Simulation summary

rutile GeO2 (relaxed from the Pnnm structure) was studied in r2SCAN, where its calculated band gap equals 1.77 eV. Experimentally, it has a band gap of 4.68 eV (rutile, 10 K, optical absorption).

Rb2S in P63/mmc, No. 194 (lattice parameters set to K2S values) was studied in PW91, where its calculated band gap equals 2.56 eV.